Simulation summary

When Sc₅AlN₆ in No. 164 is calculated with PET-OMAD-S (machine-learned potential), the isotropic shear modulus μ (Hill approximation) is 155.0 GPa, the Young's modulus E in the Hill approximation is 370.6 GPa, the C11 is 419.5 GPa, the C12 is 98.57 GPa, the C13 is 88.89 GPa and the C33 is 432.1 GPa.

We ran HSE06 on Al2PAs in R3m and found that its theoretical band gap is 2.07 eV.

We ran TPSS on Pd₃TeS₃Se₂ in No. 8 and found that its electronic DOS in a window of about ±0.2 eV centered on the Fermi energy is 0.398 states/eV per atom.

When Cs₂RbScF₆ in No. 225 is calculated with HSE06, the theoretical band gap is 8.83 eV.

We ran PBEsol on Sc₂InAlN₄ in No. 10 and found that its ΔHf is -1.26 eV atom⁻¹.

We ran r2SCAN on BaMg₄Ga₂Sn in No. 123 and found that its density is 3.974 g cm⁻³, its average nearest-neighbor distance is 2.870 Å, its lattice parameter a is 4.736 Å, its lattice parameter c is 9.179 Å and its mean distance d_avg of the 8 nearest atoms from the Sn site is 2.931 Å.

We ran PBEsol on Sr2CaSnTe2Se2 in P2/m (+3.6% shear strain between [001] and [010]) (remark: without LO-TO splitting) and found that its highest optical phonon frequency at Γ is 217 cm-1.

We ran PBEsol on orthorhombic BaSi₂ (-2% [010] uniaxial strain) (remark: without LO-TO splitting) and found that its highest optical phonon frequency at Γ is 487 cm-1. Experimentally, BaSi2 (orthorhombic, Pnma) has a highest zone-centre phonon of 486 cm⁻¹ (film, Raman microscopy).